Calculations on Sr2InTaO6 (space group #12) with TPSS yield a theoretical smallest direct gap of 3.985 eV. Experimentally, Sr2InTaO6 (P21/c) has a band gap of 3.84 eV (powder, diffuse reflectance).
Calculations on InGaSTe (space group #31) (under uniaxial strain of +3% in the [100] direction, other dimensions fixed) with HSE06@PBE yield a theoretical smallest direct gap of 1.394 eV.
Calculations on SnFCl (space group #129) with AM05 yield a theoretical smallest direct gap of 2.759 eV.
With PBE0@PBE, we obtain for Mg6S4TeSe (space group #143) (-3.6% (0001) biaxial strain, out-of-plane dimension fixed) a theoretical smallest direct gap of 4.498 eV.
With r2SCAN meta-GGA, we obtain for HfZr2SnSe8 (space group #82) a theoretical smallest direct gap of 0.945 eV.
With DFT (PBEsol), we obtain for CaTlAlN2 (space group #8) a theoretical smallest direct gap of 1.475 eV.
Calculations on KYS2 (space group #166) with r2SCAN meta-GGA yield a theoretical smallest direct gap of 3.466 eV.
Calculations on Ba2SrTi3O9 (space group P-3m1) with r2SCAN+rVV10 yield a theoretical smallest direct gap of 2.374 eV.
With DFT-LDA, we obtain for MgCaAl4O8 (space group #216) a theoretical smallest direct gap of 4.676 eV.
With DFT (PBEsol), we obtain for a sheet of In5GaTe4Se2 (+1% biaxial strain in its plane) a theoretical smallest direct gap of 1.501 eV.
Calculations on NaBH4 (sodium tetrahydridoborate) (space group #137) (starting from the P-421c structure) with GLLB-SC yield a theoretical smallest direct gap of 10.38 eV.
With PBE0, we obtain for SnPtS4 (space group P-3m1) (+2.25% biaxial strain in the (0001) plane) a theoretical smallest direct gap of 2.517 eV.
With DFT (PBEsol), we obtain for an isolated sheet of SnSb2Te4 (in-plane strain: -1.5%, biaxial) a theoretical smallest direct gap of 0.756 eV.
Calculations on SrHfN2 (space group #129) (external pressure of 20 GPa) with HSE06@PBE yield a theoretical smallest direct gap of 2.551 eV.
Calculations on InGa3Se2S2 (space group #156) with PBE0 yield a theoretical smallest direct gap of 2.503 eV.
With DFT (PBEsol), we obtain for Ba3GeS4 (space group #221) (at the lattice parameters of Ba3SnS4) a theoretical smallest direct gap of 1.362 eV.
With DFT (PBEsol), we obtain for CsTlAs2F12 (space group #2) (-3.6% (001) biaxial strain, out-of-plane dimension fixed) a theoretical smallest direct gap of 3.992 eV.
With DFT (PBE), we obtain for Li2RhGaO4 (space group #164) (at the lattice parameters of Li2RhScO4) a theoretical smallest direct gap of 0.218 eV.
Calculations on B2S3 (boron trisulfide) (space group #167) with rev-vdW-DF2 yield a theoretical smallest direct gap of 1.213 eV.
Calculations on monoclinic zirconium(IV) oxide with DFT (PBEsol) yield a theoretical smallest direct gap of 3.643 eV. As measured, it has a smallest direct gap of 5.3 eV (monoclinic, electron energy loss spectroscopy).
Calculations on CuAu-ordered AlGaN2 with GW (G₀W₀@PBE) yield a theoretical smallest direct gap of 3.816 eV.
Calculations on ZnCdSSe (space group Pm) with DFT (PBE) yield a theoretical smallest direct gap of 0.829 eV. Measurements on Cd0.5Zn0.5S0.5Se0.5 (wurtzite, P63mc) find a band gap of 2.43 eV (film, 300 K, optical transmission).
With HSEsol, we obtain for K2SiO3 (potassium metasilicate) (space group #15) (at the lattice parameters of K2CO3) a theoretical smallest direct gap of 4.344 eV.
Calculations on SnO2 (tin(IV) oxide) (space group #180) with AM05 yield a theoretical smallest direct gap of 1.706 eV. Measurements on SnO2 (rutile, P42/mnm) find a band gap of 3.5 eV.
With WC, we obtain for CaMgF4 (space group #123) a theoretical smallest direct gap of 6.184 eV.
With DFT-LDA, we obtain for an isolated sheet of HfZr2S6 (uniaxially strained in-plane by +0.75%, normal to a shortest lattice vector) a theoretical smallest direct gap of 1.110 eV.
Calculations on wurtzite gallium monophosphide with GW (G₀W₀@PBE) yield a theoretical smallest direct gap of 2.244 eV. In the lab, GaP (P63mc) shows a band gap of 2.19 eV (nanostructure, film, 10 K, photoluminescence excitation).
With PBEsol+D3(BJ), we obtain for chalcopyrite AgGaS2 (space group I-42d) a theoretical smallest direct gap of 0.917 eV. Measurements on it find a band gap of 2.6 eV (chalcopyrite, direct, approximate).
Calculations on antifluorite Li2Te (space group Fm-3m) (at 4 GPa) with GW (G₀W₀@PBEsol) yield a theoretical smallest direct gap of 5.036 eV.
With revPBE, we obtain for InGa3O6 (space group #146) (uniaxial [0001] strain of -1.2%) a theoretical smallest direct gap of 2.121 eV. In the lab, In0.5Ga1.5O3 (alloy, monoclinic beta-Ga2O3 type (dominant), C2/m) shows a band gap of 4.55 eV (film).
With LAK, we obtain for AgCuO (space group #67) (uniaxial [001] strain of -1%) a theoretical smallest direct gap of 0.813 eV.
With HSE06@PBE, we obtain for hexagonal gallium mononitride (ε_biax = +3% in the (11-20) plane) a theoretical smallest direct gap of 2.599 eV. Experiment gives unstrained GaN (P63mc) a band gap of 3.5 eV (bulk).